First-principles data

MACE-MPA-0+D3(BJ) (machine-learned potential) predicts that 1T-tin diselenide (P-3m1) (ε_biax = -2% in the (0001) plane) (remark: without LO-TO splitting) has an ω_max(Γ) of 221 cm-1.

PET-OMat-S (machine-learned potential) gives CuCdO2 (Pmc21) (remark: doubtful: it relaxed to a cell whose proportions differ from the given one's by over 8%) a mean atomic volume of 13.8 Å³/atom.

PBEsol+D3(BJ) gives β′-CdAg a B0 of 114 GPa.

SevenNet-0 (machine-learned potential) gives LaBO3 (Pnma) (at 3 GPa) a lowest optical-branch frequency at the BZ center (negative for an imaginary mode) of 91.01 cm-1.

GW (G0W0@PBE) predicts that ordered Ti0.75Zr0.25O2 (P-4m2) has a calculated lowest direct band-gap energy E_dir of 3.780 eV.

DFT (PBEsol) gives calcium hydride (Fm-3m) a mean atomic volume of 12.9 Å³/atom. As measured, CaH2 (Pnma) has a volume of 12.25 Å³/atom (150 K, diffraction).

DFT (PBE) predicts that Mn3Co6Ga2Ge (P-3m1) (-4.5% uniaxial strain along [11-20]) has an avg. transverse strain εT of 1.552 %.

DFT (LDA) predicts that ZrSi7C8 (P3m1) has a calculated lowest direct band-gap energy E_dir of 0.988 eV.

DFT (LDA) gives V2HfWO8 (Cmmm) (ferromagnetically ordered) a net magnetization of 0.28 μB/atom.

PET-OMat-S (machine-learned potential) predicts that triiron boride (Cmcm) has a B0 of 167 GPa.

DFT (LDA) predicts that In4AuCu7 (P2/m) (remark: doubtful: it includes the strain energy of another functional's geometry) has a formation energy per atom of 0.03 eV/atom.

TPSS gives TiRuPtAl (P4mm) a D(E) averaged from about 0.2 eV below to about 0.2 eV above EF of 0.510 states/eV per atom and an average Fermi velocity of 3.371 10⁵ m/s.

PBE+D3(BJ) gives Sn4ZrS10 (P-3m1) a unit-cell edge length a of 3.660 Å, a c-axis lattice parameter of 28.90 Å, a ρ of 4.390 g/cm3 and a mean nearest-neighbour (NN) spacing of 2.577 Å.

DFT (PBEsol) gives Li4BaMgSi2 (Pmm2) (-3.6% biaxial strain in the (100) plane) a calculated band gap of 0.00 eV.

optB88-vdW gives GeSnCSe (R3m) (at 2 gigapascals) a mean atomic volume of 19.7 Å³/atom.

PET-OMAD-S (machine-learned potential) predicts that As2Se (I41/amd) has a formation energy per atom of 0.03 eV/atom.

DFT (PBE) predicts that ordered W0.75Mo0.25Ge0.75Si1.25 (Cm) has a mean atomic volume of 14.3 Å³/atom.

DFT (PBE) gives V2TbB2 (Fddd) a unit-cell edge length a of 6.682 Å, a b lattice parameter of 9.313 Å and a c-axis lattice parameter of 9.353 Å.

PET-MAD-S 1.6 (machine-learned potential) gives SnTiBa2O6 (P4mm) (ε_biax = -1% in the (001) plane) a strain energy of 2.742 meV per atom and a direction-averaged in-plane stress σip (positive for tension) of -3.280 GPa.

DFT (PBEsol) predicts that In3Ga2AlAsN5 (P3m1) (at 8 GPa) has a volume change of -5.444 %.

DFT (LDA) predicts that ordered Hf0.5Zr1.5NbN3 (P3m1) has a D(E) averaged from about 0.4 eV below to about 0.4 eV above EF of 0.374 states/eV per atom.

DFT (PBEsol) predicts that VW7N8 (P3m1) (+1.5% uniaxial strain along [0001]) has a D(E) averaged from about 0.4 eV below to about 0.4 eV above EF of 0.438 states/eV per atom, a strain energy of 4.274 meV per atom and an axial stress under uniaxial loading (tensile positive) of 9.330 GPa.

DFT (PBE) predicts that ordered Sc0.4In0.2Al0.4N (R-3m) (applied [11-20]–[1-100] shear of +1.5%) (remark: doubtful) has a me* of 0.41 m0.

PET-OMAD-S (machine-learned potential) predicts that PdTa (P4/nmm) has a mean atomic volume of 16.1 Å³/atom.

PET-MAD-S 1.6 (machine-learned potential) predicts that InGaPSb (P3m1) (+2% biaxial strain in the (0001) plane) has a mean atomic volume of 28.2 Å³/atom.

DFT (PBEsol) gives distorted inverse spinel lithium copper vanadate (ε_biax = -3% in the (010) plane) a calculated band gap of 0.00 eV. When LiCuVO4 (Imma) is measured, the optical gap is 2.15 eV (single crystal, along b, ellipsometry on cooling).

DFT (PBEsol) gives sphalerite zinc selenide (ε_biax = -2% in the (001) plane) a ρ of 5.441 g/cm3, a mean nearest-neighbour (NN) spacing of 2.429 Å, a min. Zn–1NN distance of 2.429 Å, a longest Zn–X distance (X = first-shell neighbor) of 2.429 Å and an out-of-plane strain normal to (001) of 2.382 %. Measurements on unstrained ZnSe (F-43m) find a density of 5.27 g/cm³ (Irtran 4).

vdW-DF-cx predicts that CoFePb2O6 (Fm-3m) (at 4 gigapascals) has a net magnetization of 0.47 μB/atom.

LAK predicts that magnesium antimonide (P-3m1) (in the Mg3Bi2 lattice) has a single-crystal elastic constant C11 of 58.68 GPa, a single-crystal elastic constant C12 of 24.79 GPa, a single-crystal elastic constant C13 of 8.05 GPa, a single-crystal elastic constant C33 of 63.03 GPa and a single-crystal elastic constant C44 of -0.88 GPa.

DFT (PBE) predicts that Zr3Te2S (R32) has a mean atomic volume of 22.1 Å³/atom.

DFT (LDA) predicts that AlGaNP (P3m1) (-1.2% uniaxial deformation along [11-20]) has a lowest optical-branch frequency at the BZ center (negative for an imaginary mode) of 111.8 cm-1.

r2SCAN+D3(BJ) predicts that copper(II) bromide (C2/m) (ε_biax = -0.8% in the (001) plane) has a unit-cell edge length a of 7.120 Å, a b lattice parameter of 3.432 Å, a c-axis lattice parameter of 6.838 Å, a ρ of 5.077 g/cm3, a mean nearest-neighbour (NN) spacing of 2.405 Å and a min. Br–1NN distance of 2.405 Å. As measured, CuBr2 (monoclinic layered, quasi-1D chains, C2/m) has a = 7.2, b = 3.5, c = 7 Å (298 K, powder XRD, on the paper's own axes). As measured, unstrained CuBr2 (monoclinic, C2/m) has a density of 4.77 g/cm³ (298 K).